| formula | space group | case | theory | remark | result | measured |
|---|---|---|---|---|---|---|
| Sn₂Sb₂Te₄S | P3̄m1 | - | r²SCANh | - | calculated VBM–CBM gap 0.6 eV | - |
| olivine-type calcium thiosilicate | - | - | Boltzmann equation in r²SCAN | - | fraction of the phonon thermal conductivity carried by interband tunneling at 300 K (r2SCAN BTE) 8.20 %; r2SCAN Boltzmann-transport lattice thermal conductivity anisotropy (highest/lowest direction) at 300 K 1.94; smallest principal value of the lattice thermal conductivity tensor at 300 K calculated with the r²SCAN functional 2.63 W/m-K; mean relative spectral width of the phonon modes at 300 K from Boltzmann transport theory at the r²SCAN level 1.40 %; BTE-calculated mean phonon thermal conductivity κph at 300 K using the r²SCAN functional 3.85 W/m-K | - |
| CaLaPt2P2 | P-3m1 | - | r2SCAN meta-GGA | - | G 48 GPa; Young's modulus 124 GPa | - |
| manganese germanide (Mn₈Ge) | Fmmm | - | r²SCAN+rVV10 | - | cell volume per atom 14 Å3/atom | - |
| CdCuAgSiSe₄ | Pc | temperature: 300 | r2SCAN meta-GGA | - | largest eigenvalue of κ_lat (r2SCAN, phonon BTE, T = 300 K) 1.15 W/m-K; average lattice thermal conductivity κL at 300 K without isotope scattering (Boltzmann transport equation, r2SCAN) 1.07 W/m-K; four-phonon contribution to the total scattering rate of heat-carrying phonons at 300 K (BTE, r2SCAN) 22.1 %; Λ50 at 300 K (phonon BTE, r2SCAN) 78.9 nm; aa component of the lattice thermal conductivity tensor at 300 K (BTE with r2SCAN force constants) 1.09 W/m-K; κ_lat,b (300 K, BTE, r2SCAN) 0.96 W/m-K | - |
| Ca3WO6 | P21/c | - | r²SCANh | - | electronic dielectric constant 3.86; frequency of the lowest-lying optic mode at the zone centre 78 cm-1; ω_max(Γ) with LO–TO splitting 828 cm-1 | - |
| Ti₈C₂N₃ | C2/m | - | r2SCAN meta-GGA | - | ρ_calc 4.86 g/cm3; electronic density of states at the Fermi level N(EF) 0.476 per eV per atom | - |
| hcp hafnium(202̄3) | - | - | r2SCAN meta-GGA | - | surface energy 2.1 J/m² | - |
| manganese iron silicide (MnFe₆Si) | Cmmm | (011) face | r2SCAN meta-GGA | - | surface energy 2.3 J/m² | - |
| K2NiF4-type Ba2RuO4 | I4/mmm | - | r2SCAN meta-GGA | the magnetic order is undecided | largest site-resolved magnetic moment 1.14 μ_B; saturation magnetisation μ_0M_s 0.22 T; magnitude of the spin polarization at the Fermi level 92 %; magnetic energy difference ΔE = E_other − EFM (lowest-energy other order) 2 meV per magnetic atom | - |
| copper silicide (Cu₈Si) | I4/mmm | - | optB86b-vdW | - | cell volume per atom 12 Å3/atom | - |
| lead manganese oxide (PbMn₂O₆) | P3̄1m | - | HSE06 hybrid DFT | the magnetic order is undecided | largest site-resolved magnetic moment 2.54 μ_B; saturation magnetisation μ_0M_s 0.00 T | - |
| calcium magnesium phosphide (CaMg₂P₂) | P3̄m1 | - | r²SCAN+rVV10, without spin-orbit coupling, averaged at 300 K, over all directions | - | mean hole effective mass mh* 0.50 mₑ | - |
| potassium magnesium antimonide (KMgSb) | P4/nmm | - | r2SCAN meta-GGA | - | largest eigenvalue of κ_lat (r2SCAN, phonon BTE, T = 300 K) 4.86 W/m-K | - |
| CaSO4 | P6222 | - | r2SCAN meta-GGA | - | cell volume per atom 15 Å3/atom | volume = 14.72 Å³/atom (diffraction) |
| GeBr₂F₂ | C2/c | - | AMSET without the carriers' screening of phonons (r²SCAN's bands fitted to HSE06's, with spin-orbit coupling) | - | POP share of the total hole scattering rate at 900 K (pure crystal) 85 %; AMSET peak σS² along the most favorable axis divided by σS² along the least favorable axis at equal p-type doping and 900 K 7.1; AMSET best-axis power factor S²σ at optimal hole doping at 900 K 2.6 μW/(cm K²); p-type conductivity at p = 10¹⁹ cm⁻³ and 900 K (AMSET) 0.00 S/cm; AMSET-calculated mobility at 900 K for a hole concentration of 10¹⁹ cm⁻³ 0.0 cm²/Vs | - |